Computed values

MnCoAlSi (F$\bar{4}$3m) by PET-OMat-S (machine-learned potential) => Hill-averaged shear modulus G$_{H}$ 96.10 GPa, isotropic Young's modulus in the Voigt–Reuss–Hill (VRH) scheme 248.7 GPa, C$_{11}$ 313.1 GPa, C$_{12}$ 145.2 GPa, C$_{44}$ 105.2 GPa
Ga$_{2}$Al$_{2}$N$_{3}$P (Pmm2) by rev-vdW-DF2 => average volume per atom 13.1 Å3/atom
Ni$_{4}$Ti$_{3}$Al (Im$\bar{3}$m) by EAM (force field) => average volume per atom 14.1 Å3/atom
Pt$_{2}$GeSi (Pmn2$_{1}$) by PET-OMAD-S (machine-learned potential) => average volume per atom 15.5 Å3/atom
W$_{3}$MoS$_{8}$ (Imm2), +2% (010) biaxial strain, out-of-plane dimension fixed by PBE => m$_{e}$* 0.54 m₀
GeSi$_{2}$C$_{2}$ (R3m), external pressure of 6 GPa by rev-vdW-DF2 => DOS near E$_{F}$ (about ±0.2 eV) 0.205 states/eV per atom
MnTiCl$_{6}$, atomically thin sheet by PBE+D2 => max. atomic spin moment m$_{s}$ 4.199 μB
MgCd$_{3}$Zn$_{2}$S$_{6}$ (P3m1), +2% biaxial strain parallel to (0001) by PBEsol => reciprocal of the direction-averaged inverse hole effective mass 0.387 m₀
TaW$_{7}$ (C2/m) by PBEsol => average volume per atom 15.9 Å3/atom
Cu$_{2}$GaAlO$_{4}$ (P$\bar{3}$m1) by r²SCAN (remark: doubtful) => reciprocal of the direction-averaged inverse hole effective mass 4.133 m₀
ScFeO3 (R3m) by MACE-MPA-0 (machine-learned potential) (remark: without LO-TO splitting) => highest Γ-point phonon frequency 652 cm⁻¹
Ta$_{3}$Te$_{5}$Se (Cm) by PET-OMat-S (machine-learned potential) => frequency of the lowest Γ-point optical mode (negative values denote imaginary frequencies) 59.04 cm⁻¹
BaSb$_{2}$ (P6/mmm) by PBE+D3 (remark: without LO-TO splitting) => highest Γ-point phonon frequency 95 cm⁻¹
SnGeSe$_{2}$ (Pmn2$_{1}$), -0.75% biaxial strain parallel to (010) by HSE06 => theoretical VBM–CBM gap 0.65 eV
VReS4, sheet, +1% biaxial strain in its plane by LDA (VWN) => reciprocal of the direction-averaged inverse hole effective mass 2.338 m₀
GeSiO$_{2}$S$_{2}$ (C2) by HSE06@PBE => theoretical minimum direct band gap 3.573 eV
Al$_{5}$P$_{3}$AsSb (R3m) by LDA (remark: doubtful: it includes the strain energy of another functional's geometry) => E$_{f}$ -0.44 eV/atom
colquiriite lithium calcium aluminium fluoride, +1.5% biaxial strain parallel to (0001) by HSE06@PBE => theoretical minimum direct band gap 10.11 eV; vs experimental value: unstrained LiCaAlF6 (P-31c): optical gap = 11.07 eV (VUV absorption edge at 112 nm)
molybdenum sulfoselenide (P$\bar{3}$m1), +3.6% biaxial strain parallel to (0001) by HSE06 (remark: doubtful: the step to a band edge, which was taken from another method's bands, may not hold here) => theoretical VBM–CBM gap 0.78 eV; vs experimental value: MoSeS (P3m1): band gap = 1.96 eV (film, 1 layer, 13 K, scanning tunnelling spectroscopy)
alpha-elemental bismuth by PBE => length of lattice vector a 4.583 Å, cell parameter along the c axis 12.16 Å, density 9.414 g/cm³, mean nearest-neighbor separation 3.108 Å, minimum distance from Bi to any other atom 3.108 Å; vs experimental value: a = 4.546, c = 11.862 Å (rhombohedral, 298 K, hexagonal axes), density = 9747 kg/m³ (293 K)
Ti$_{4}$MoN$_{5}$ (R$\bar{3}$m), -2% biaxial strain parallel to (0001) by PBE => length of lattice vector a 2.936 Å, cell parameter along the c axis 38.02 Å, density 6.272 g/cm³, mean nearest-neighbor separation 2.105 Å, shortest center-to-vertex distance in the Ti coordination polyhedron 2.084 Å, largest Ti–ligand distance in the first coordination shell 2.113 Å
InFeO$_{3}$ (R$\bar{3}$) by WC (remark: doubtful: it includes the strain energy of another functional's geometry) => E$_{f}$ -1.35 eV/atom
ZrHf$_{2}$N$_{4}$ (Pm) by PET-OMat-S (machine-learned potential) (remark: without LO-TO splitting) => highest Γ-point phonon frequency 832 cm⁻¹
cubic perovskite lead(II) titanate by LDA (remark: doubtful) => m$_{e}$* 0.66 m₀
HfSnSe$_{2}$Te$_{2}$, atomically thin sheet, uniaxial strain of +4% in the sheet plane, transverse to the shortest primitive vector, no Poisson relaxation by PBEsol (remark: doubtful) => work function Φ 5.63 eV
WGeSi (I4mm), +2% biaxial strain parallel to (001) by PBE => DOS near E$_{F}$ (about ±0.2 eV) 0.158 states/eV per atom, Fermi velocity averaged over the Fermi surface 4.610 10⁵ m/s, elastic strain energy 15.35 meV per atom, direction-averaged in-plane stress σ$_{ip}$ (positive for tension) 8.236 GPa
Hg3PbTe4 (Cm) by MACE-MPA-0 (machine-learned potential) (remark: without LO-TO splitting) => highest Γ-point phonon frequency 132 cm⁻¹
LuVS$_{4}$ (I4$_{1}$/amd), -3% uniaxial deformation along [110], cell otherwise fixed by PBEsol => reciprocal of the direction-averaged inverse hole effective mass 1.028 m₀, elastic strain energy 5.601 meV per atom, uniaxial stress (+ tensile, − compressive) -2.567 GPa
MgZnCr2O6 (R3) by PBE+U => length of lattice vector a 5.049 Å, cell parameter along the c axis 13.97 Å
Ge2SeTe, sheet, -2% uniaxial strain in its plane, at right angles to a shortest lattice vector by rev-vdW-DF2 => m$_{e}$* 0.16 m₀
SiGe (Cm), at 1 GPa by PBEsol => average volume per atom 21.2 Å3/atom
Al$_{2}$NAs (Pmn2$_{1}$), +2% uniaxial deformation along [100], cell otherwise fixed by LDA => DOS near E$_{F}$ (about ±0.2 eV) 0.072 states/eV per atom, elastic strain energy 3.006 meV per atom, uniaxial stress (+ tensile, − compressive) 3.218 GPa